First-principles data

orthorhombic Pd₂S₃ (Pmmn, no. 59) by DD-r²SCANH with spin-orbit coupling => smallest vertical gap relative to the band gap Eg, both from DD-r2SCANH 0.23 eV
monoclinic InGaTe₃ (Cc, no. 9) by DFT (r2SCAN) => maximum directional lattice thermal conductivity at 300 K from the Boltzmann transport equation with r2SCAN 2.27 W m⁻¹ K⁻¹
hexagonal Y₃Co₁₃B₂ (P6/mmm, no. 191) by r²SCAN+DMFT at 600 K with a fixed double counting, paramagnetic, with an assumed rate for phonons => DMFT-calculated specific electrical resistance at 600 K 78 micro-ohm cm
double perovskite LiLa₂TaO₆ by r²SCAN with the gap of HSE06, with independent particles => maximum principal long-wavelength index of refraction 2.07, WDD single-effective-oscillator energy Eo 9.6 eV
(111) orthorhombic Ca₂ZrO₄ surface (Pbam, no. 55) by DFT (r2SCAN) => surface energy σ 1.17 J m⁻²
Mn2Fe5 (P-1) by r²SCAN+DMFT at 600 K with a fixed double counting => DMFT luminous transmittance of a 10 nm thick metallic film 18 %, band gap in the paramagnetic state (DMFT optics) 0.0 eV, DMFT optical conductivity integrated up to 0.5 eV, normalized to the band-structure value 56 %, DMFT-calculated linear absorption coefficient for 5000 nm light 34.4 per μm, reflectivity at 5000 nm (DMFT) 87 %, solar-weighted absorptance of a smooth, flat surface from dynamical mean-field theory 29.8 %
tetragonal AgCuZnSiTe₄ (I4̄, no. 82) by Boltzmann equation in the hybrid HSE06 => κL anisotropy (max/min) at 300 K from the HSE06 phonon BTE 1.32, phonon thermal conductivity κph in the direction where it is lowest, from the Boltzmann equation with HSE06 at 300 K 2.29 W m⁻¹ K⁻¹, average frequency-normalised phonon broadening at 300 K at the HSE06 level 1.9 %, average κL at 300 K (HSE06, BTE) 2.78 W m⁻¹ K⁻¹
tetragonal Ru₄Rh₅ (I4/mmm, no. 139) by DFT (r2SCAN) => shear modulus 189 GPa, Young's modulus E 469 GPa
CaLaMnNbO6 (P21) by DFT (r2SCAN) => strongest IR peak wavenumber 335 1/cm, band strength A of the most intense infrared absorption 1434 km/mol per formula unit, ΣI_IR/V (all modes) 89.41 km/mol per Å³, strength of the most intense infrared absorption line normalised to the summed strength of all lines 13 %, highest Γ-point phonon frequency without LO–TO splitting 720 1/cm
bixbyite indium sesquioxide by DFT (r2SCAN) => shear modulus 64 GPa, Young's modulus E 172 GPa [observed: In2O3 (phase not stated): Young's modulus = 160.03 GPa (film, 298 K, crystallised by plasma bombardment at -800 V bias, on glass, 30 nm indentation depth, nanoindentation)]
tetragonal Mg₂Rh₅SiB₂ (P4/mbm, no. 127) by DFT (r2SCAN) => magnetic moment 0.00 μ_B/atom
cubic Nb₄Re₂N (Fd3̄m, no. 227) by DFT (r2SCAN) => density 11.76 g cm⁻³, formation energy ΔEcp relative to the most competing phases 203 meV per atom, E_coh 6.97 eV atom⁻¹, DOS at EF 0.95 per eV per atom
Y3In2Ga3O12 (Ia-3d) by r²SCANh => optical dielectric constant 3.71, min. optical phonon freq. (Γ point) 86 1/cm, ω_max(Γ) with LO–TO splitting 732 1/cm
baddeleyite-type scandium oxyfluoride by TASK => calculated Eg^dir − Eg (TASK) 0.10 eV
(210) cubic TiW₂Re surface (F4̄3m, no. 216) by DFT (r2SCAN) => vacuum work function 4.21 eV
scheelite-type strontium molybdate (I4₁/a, no. 88) by r²SCANh => V/N 14.5 A^3/atom [observed: volume = 14.64 Å³/atom (298 K, diffraction)]
monoclinic BaBi₂ (P2₁/m, no. 11) by r²SCAN+rVV10 => magnetic moment 0.00 μ_B/atom
hexagonal Zr₅Zn₄ (P6₃/mcm, no. 193) by DFT (r2SCAN) => calculated band gap Eg 0.00 eV
(101) monoclinic Fe₂Pt₅ surface (C2/c, no. 15) by DFT (r2SCAN) => vacuum work function 4.85 eV
HgGa4As4S (R3m) by DD-RSH-CAM with spin-orbit coupling => calculated band gap Eg 1.11 eV
orthorhombic Sr₂CeO₄ (distrontium cerate) (Pbam, no. 55) by TASK => calculated Eg^dir − Eg (TASK) 0.08 eV
Sc2B3C2 (Cmmm) by DFT (r2SCAN) => line resistivity at 8 nm linewidth and 300 K (square cross-section, r2SCAN with any spin-orbit coupling correction) 30.9 micro-ohm cm, electron Drude lifetime τD at T = 300 K from r2SCAN, with spin–orbit correction if any 9.9 fs, phonon-limited resistivity at 77 K from the Ziman formula (r2SCAN, including any spin-orbit correction) 1.13 micro-ohm cm, plasma energy ħω_p calculated with r2SCAN, including any SOC shift 4.78 eV, phonon-limited TCR at 300 K (r2SCAN, including any SOC correction) 0.478 % per K, ρ_max/ρ_min over crystal directions 1.50
cubic ScHf₃N₄ (Pm3̄m, no. 221) by DFT (r2SCAN) => root mean square Fermi velocity 10.65 10⁵ m/s, a-axis plasma energy ħω_p 8.02 eV, plasma energy along the b direction 8.02 eV, ωp (E ∥ c) 8.02 eV
triclinic CaAs₂P (P1̄, no. 2) by hybrid DFT (HSE06) => calculated band gap Eg 0.00 eV
(112̄0) rhombohedral ScInTe₃ surface (R3m, no. 160) by r²SCAN+rVV10 => surface energy σ 0.59 J m⁻²
monoclinic Ba₈Mn₈O₂₁ (Pm, no. 6) by r²SCAN+U => V/N 14.2 A^3/atom
tetragonal CuBe₂GaSe₄ (I4̄, no. 82) by hybrid DFT (HSE06) => calculated band gap Eg 2.49 eV
(112̄) monoclinic BaPt₂SnBi surface (P2₁/m, no. 11) by DFT (r2SCAN) => vacuum work function 3.70 eV
rhombohedral AlS (aluminum monosulfide) (R3m, no. 160), temperature: 500 by Boltzmann equation in r²SCAN+D4 => Tr(κL)/3 at 500 K from DFT (r2SCAN) and the Boltzmann transport equation 22.13 W m⁻¹ K⁻¹, smallest eigenvalue of the κL tensor at 500 K (r2SCAN-BTE) 1.35 W m⁻¹ K⁻¹, ratio of κL in the most conductive direction to that in the least conductive at 500 K (Boltzmann transport, r²SCAN) 24.17, mean ratio of phonon line width to phonon frequency at 500 K (DFT-BTE, r2SCAN) 1.11 %, relative coherence contribution to the lattice thermal conductivity at 500 K (BTE, r2SCAN) 0.31 %
orthorhombic Ca₃Zn₃Ga₂ (Cmcm, no. 63) by DFT (r2SCAN) => density 4.28 g cm⁻³, formation energy ΔEcp relative to the most competing phases 25 meV per atom, E_coh 2.46 eV atom⁻¹, DOS at EF 0.51 per eV per atom
Y2Ga3 (I4/mmm) by DFT (r2SCAN) => bulk elastic modulus 69 GPa
monoclinic NaLi₂La₇Fe₂O₁₆ (Cm, no. 8) by hybrid DFT (HSE06) => calculated band-gap energy (incl. SOC) 3.24 eV